Simulation summary

Formula & Symmetry & System & Method & Calculated smallest direct gap [eV] & measured \\
\hline
Cd₄MgSe₅ & I-4m2, tetragonal & - & WC & 0.910 & - \\
BaCO₃ (barium carbonate) & Imm2, orthorhombic & - & rSCAN & 4.725 & - \\
In₂Ga₂TeS₃Se₂ & P1, triclinic & - & evGW@r²SCAN & 2.674 & - \\
TeO₂ (tellurium(IV) oxide) & Fdd2, orthorhombic & under biaxial strain of +1% in the (001) plane & PBEsol & 3.711 & unstrained TeO2 (alpha-TeO2 (paratellurite), P41212): smallest direct gap 3.79 eV (powder, diffuse reflectance spectroscopy) \\
InKCl₄ & I-4, tetragonal & - & WC & 3.594 & - \\
caesium bismuth bromide perovskite & - & under biaxial strain of +1.5% in the (0001) plane & GW (G₀W₀@r²SCAN) & 4.218 & unstrained Cs3Bi2Br9 (P-3m1): band gap 2.5 eV \\
Al₂GaScN₄ & P-42m, tetragonal & under biaxial strain of +1.5% in the (001) plane & HSE06 & 4.552 & - \\
RbCsH₂I₄ & I422, tetragonal & - & LAK & 4.119 & - \\